{"formula": "monoclinic BeAu₂O₃(OH)F", "sg": "P2₁/m, No. 11", "xc": "DFT-HSE06", "calculated band gap [eV]": 3.05}
{"formula": "monoclinic NaTiSe₄ (sodium titanium selenide)", "sg": "P2₁/c, No. 14", "xc": "DFT-r2SCAN", "volume [Å³ per atom]": 24.9, "experiment": "volume = 23.86 Å³/atom (diffraction)"}
{"formula": "IrSiTe", "sg": "P21/c", "xc": "r2SCAN+rVV10", "energy of formation [eV per atom]": -0.38}
{"formula": "orthorhombic CaGe (calcium germanide)", "sg": "Pnma, No. 62", "xc": "DFT-r2SCAN", "surface energy of the lowest termination of the easiest face [J/m²]": 0.71}
{"formula": "monoclinic Ba₁₀Au₃I₁₇ (barium gold iodide)", "sg": "P2₁/m, No. 11", "xc": "r2SCAN+rVV10", "net moment [μB per atom]": 0.00}
{"formula": "triclinic Zn₃In₃Al₄SnSbN₁₂", "sg": "P1, No. 1", "case": "V_N defect", "xc": "the study of a defect (r2SCAN, against HSE06's band edges)", "defect's formation energy in mid-gap, under the growth that favours it [eV]": 1.24}
{"formula": "orthorhombic ZnSi₂N₂", "sg": "Cmc2₁, No. 36", "xc": "DFT-HSE06", "calculated band gap [eV]": 0.67}
{"formula": "rhombohedral AlMo(PO₄)₃", "sg": "R3̄, No. 148", "xc": "DFT-r2SCAN", "shear modulus [GPa]": 50, "Young's modulus [GPa]": 121}
{"formula": "cubic Ba₈Al₁₂O₂₅ (barium aluminum oxide)", "sg": "P4̄3m, No. 215", "xc": "DFT-HSE06", "net moment [μB per atom]": 0.00}
{"formula": "GdSb12As10PTe36", "sg": "Cm", "xc": "r2SCAN+rVV10", "remark": "the magnetic order is undecided", "largest atomic moment [μB]": 7.06, "magnetisation [T]": 0.04, "lead of parallel spins over the best other order [meV per magnetic atom]": 0.0}
{"formula": "Li5Ba6Cu5MgGe4Si2S24", "sg": "P1", "case": "P on S's site", "xc": "the study of a defect (r2SCAN, against HSE06's band edges)", "defect's formation energy in mid-gap, under the growth that favours it [eV]": 0.99, "peak energy of the acceptor's emission [eV]": 1.69}
{"formula": "LiSnP", "sg": "R3m", "xc": "r2SCAN+rVV10", "density [g/cm³]": 3.87, "energy above competing phases [meV/atom]": 59, "cohesive energy [eV/atom]": 3.24}
{"formula": "rhombohedral Pb₄PtIr₃O₁₃ (lead platinum iridium oxide)", "sg": "R3m, No. 160", "xc": "the RPA on formation and cohesion (on r2SCAN's orbitals)", "formation energy by the RPA [eV per atom]": -0.98, "cohesive energy by the RPA [eV per atom]": 4.37}
{"formula": "Fe3Zn", "sg": "P42/mcm", "xc": "DFT-r2SCAN", "density [g/cm³]": 7.97, "energy above competing phases [meV/atom]": 20, "cohesive energy [eV/atom]": 3.86, "states at Fermi level [per eV per atom]": 0.51}
{"formula": "Ba2Fe2SiO7", "sg": "P21", "xc": "r2SCAN+U", "density [g/cm³]": 4.60, "energy above competing phases [meV/atom]": 9}
{"formula": "cubic antiperovskite Sr3SiO", "sg": "Pm-3m", "xc": "DFT-HSE06", "calculated least direct gap [eV]": 0.25, "experiment": "Sr3SiO (Pnma): band gap = 0.84 eV (powder, diffuse reflectance)"}
{"formula": "LuNi2O5", "sg": "Pbam", "xc": "r2SCAN+U", "net moment [μB per atom]": 0.00}
{"formula": "cubic La₄Pt₆O₁₉ (lanthanum platinum oxide)", "sg": "Pn3̄, No. 201", "xc": "DFT-r2SCAN", "mass that the first step gives off as O2 [%]": 2.9}
{"formula": "monoclinic Li₅Ho₆CuO₁₂ (lithium holmium copper oxide)", "sg": "P2₁/m, No. 11", "xc": "DFT-r2SCAN", "remark": "4f moments left out", "net moment [μB per atom]": 0.00}
{"formula": "SrLuScGa2OS6", "sg": "P312", "case": "(11-22) surface", "xc": "r2SCAN+rVV10", "remark": "perhaps lowered by a distortion", "surface energy [J/m²]": 0.68}
{"formula": "orthorhombic AgAu₂Al₃O₆ (silver gold aluminum oxide)", "sg": "Cmcm, No. 63", "case": "(310) face", "xc": "DFT-r2SCAN", "ionization potential [eV]": 5.16}
{"formula": "orthorhombic NdAlO₃ (neodymium aluminum oxide)", "sg": "Imma, No. 74", "xc": "DFT-r2SCAN", "electron mass in the lightest direction [mₑ]": 0.43, "electron mass in the heaviest direction [mₑ]": 0.68, "electrons' distance to the next band at their edge [eV]": 0.98, "electrons' least distance to the next band, among the states near their edge [eV]": 0.89, "distance from the electrons' edge to the other spin's [eV]": 0.00, "hole mass in the lightest direction [mₑ]": 1.52}
{"formula": "cubic LaY₇N₈ (lanthanum yttrium nitride)", "sg": "Fm3̄m, No. 225", "xc": "DFT-r2SCAN", "energy of formation [eV per atom]": -1.87}
{"formula": "cubic CoSc₂O₄ (cobalt scandium oxide)", "sg": "Fd3̄m, No. 227", "xc": "r2SCAN+U", "net moment [μB per atom]": 0.00}